DFT results

crystal; symmetry; case; method; remark; result; experiment
calcium tin selenide (CaSnSe2); R-3m, #166; -; HSE12; -; calculated VBM–CBM gap 1.66 eV; -
intermetallic RhPdZn2; P4/mmm, #123; -; PBEsol; -; resistivity ρ at 300 K 3.7 micro-ohm cm; -
InGa4P2Sb3; I-4m2; -; MACE-MPA-0 (machine-learned potential); -; lowest ω_opt(Γ) (< 0 if imaginary) 48.80 1/cm; -
Ga2ZnGeN4; I-42m, #121; +1.5% biaxial strain in the (001) plane; PBEsol; -; "lowest ω_opt(Γ) (< 0 if imaginary) 176.4 1/cm; Tr(κL)/3 at 300 K 74.37 W m-1 K-1; lattice thermal conductivity perpendicular to the c axis at 300 K 72.93 W m-1 K-1; phonon thermal conductivity along the c-axis at 300 K 77.24 W m-1 K-1; isotopically pure lattice thermal conductivity κ_pure at 300 K, averaged over x, y and z 81.50 W m-1 K-1"; -
hP12-WB2; P63/mmc; -; HSE06; -; average volume per atom 9.1 Å³/atom; volume = 8.91 Å³/atom (diffraction)
lithium zinc thorium telluride (Li2ZnThTe4); P2/m, #10; -; SCAN+rVV10; -; average volume per atom 27.8 Å³/atom; -
intermetallic Hf2MoIn; P4/mmm, #123; at 2 GPa; PBEsol; -; average volume per atom 19.2 Å³/atom; -
AuAgCuZn; F-43m; -; PBEsol; -; average volume per atom 14.6 Å³/atom; -
potassium chloride (KCl3); R-3m, #166; -; r²SCAN; -; average volume per atom 39.0 Å³/atom; -
ordered InP0.75Sb0.25; R3m, #160; -; SCAN; doubtful: it includes the strain energy of another functional's geometry; formation energy per atom -0.25 eV/atom; -
intermetallic SrMg4Sc; F-43m, #216; +1.6% uniaxial strain along [110]; HSE06; -; average volume per atom 27.3 Å³/atom; -
sodium lithium bismuth iodide (NaLi2BiI6); R3, #146; -; PBEsol; -; "hole eff. mass (directional harmonic avg.) 1.201 m0; polycrystalline shear modulus in the Voigt-Reuss-Hill approximation 7.56 GPa; isotropic Young's modulus in the Voigt–Reuss–Hill (VRH) scheme 19.81 GPa; elastic constant C11 27.61 GPa; elastic constant C12 12.96 GPa"; -
intermetallic BaRhIrAl2; I-4m2, #119; -; SG4; -; lowest ω_opt(Γ) (< 0 if imaginary) 99.11 1/cm; -
Cr3Si-type Nb3Si; -; +2% biaxial strain in the (001) plane; PBEsol; -; "average DOS within approximately ±0.2 eV of the Fermi level 1.328 states/eV per atom; strain energy 14.22 meV/atom; half-trace of the in-plane stress tensor (compression negative) 6.829 GPa"; -
intermetallic Mo2PtNi; Pmmm, #47; -; PBEsol; -; B0 281 GPa; -
strontium scandium niobium oxide (Sr2ScNbO6); R-3, #148; -; r²SCAN; -; "mass per unit volume 5.180 g/cm^3; average nearest-neighbor distance ⟨dNN⟩ 2.111 Å; lattice constant a 5.719 Å; unit-cell parameter c 13.89 Å; ⟨d⟩ from the Nb site to its 6 NNs 1.988 Å"; -
cesium indium fluoride (Cs4InF5); I4, #79; -; HSE06; -; "calculated Eg^dir 4.877 eV; hole eff. mass (directional harmonic avg.) 2.539 m0"; -
silver cadmium lead sulfide (Ag2CdPbS4); I-42m, #121; -; PET-MAD-S 1.6+D3(BJ) (machine-learned potential); -; formation energy per atom -0.36 eV/atom; -
MgZn4S3Te2; Imm2; -; r²SCAN; -; average volume per atom 23.7 Å³/atom; -
ordered Si0.5Sn0.5; P-6m2, #187; -; HSE06; -; "lattice constant a 4.227 Å; unit-cell parameter c 6.978 Å; mass per unit volume 4.516 g/cm^3; average nearest-neighbor distance ⟨dNN⟩ 2.483 Å; minimum distance from Si to its nearest neighbors 2.368 Å; longest Si–neighbour distance in the first coordination sphere 2.597 Å"; -
calcium gallium bismuth antimonide (Ca3Ga6BiSb2); C2/m, #12; -; PET-OMat-S (machine-learned potential); without LO-TO splitting; highest-frequency Γ mode without LO–TO splitting 193 1/cm; -
ordered Mg0.75Cd0.25Te0.25S0.75; R3m, #160; -; LDA; -; "hole eff. mass (directional harmonic avg.) 0.548 m0; mixing energy relative to Mg3CdTe4 and Mg3CdS4 in the P-43m structure 38.38 meV/atom"; -
intermetallic RuNi; P4/nmm, #129; -; HSE06; -; calculated VBM–CBM gap 0.00 eV; -
Zn2SiO4; I-42m, #121; -; PBE0; -; calculated VBM–CBM gap 5.31 eV; Zn2SiO4 (willemite, R-3): band gap = 5.4 eV